With r2SCAN+rVV10, we obtain for SrLa2Te3 (space group C2/m) an atomic volume of 34.6 Å³ per atom.
Calculations on Cd2AsI (space group I-42d) with r2SCAN+rVV10 yield an atomic volume of 33.3 Å³ per atom.
Calculations on Ni4Sc3Ge2Si2 (space group Immm) with DFT (r2SCAN) yield an atomic volume of 14.4 Å³ per atom.
Calculations on In2GeSe (space group I-42d) with hybrid DFT (HSE06) yield an atomic volume of 29.7 Å³ per atom.
Calculations on CuCoBr4 (space group P2/m) with DFT (r2SCAN) yield an atomic volume of 25.7 Å³ per atom.
With DFT (r2SCAN), we obtain for WYSrKO6 (space group F-43m) an atomic volume of 14.2 Å³ per atom.
With DFT-PBEsol, we obtain for AlB2 (space group P6/mmm) an atomic volume of 8.5 Å³ per atom.
With r2SCAN+rVV10, we obtain for LaSbTe (space group P4/nmm) an atomic volume of 31.1 Å³ per atom.
Calculations on OsMo2B2 (space group Pnnm) with DFT (r2SCAN) yield an atomic volume of 11.1 Å³ per atom.
Calculations on Sr2La2O5 (space group C2/c) with DFT (r2SCAN) yield an atomic volume of 17.5 Å³ per atom.
With DFT (r2SCAN), we obtain for Ru5Si3 (space group Pbam) an atomic volume of 12.9 Å³ per atom.
Calculations on ScCa2SbO6 (space group P21/c) with hybrid DFT (HSE06) yield an atomic volume of 12.1 Å³ per atom.
Calculations on Ga2Cd2O5 (space group R3m) with DFT (r2SCAN) yield an atomic volume of 12.5 Å³ per atom.
Calculations on K2NiF4-type VSr2O4 with DFT (r2SCAN) yield an atomic volume of 13.1 Å³ per atom. When VSr2O4 (I4/mmm) is measured, the volume is 13.22 Å³/atom (diffraction).
Calculations on Eu2RhH6 (space group Fm-3m) with DFT (r2SCAN) yield an atomic volume of 11.6 Å³ per atom.
With DFT (r2SCAN), we obtain for Ni2Ta3Si (space group Fd-3m) an atomic volume of 14.3 Å³ per atom.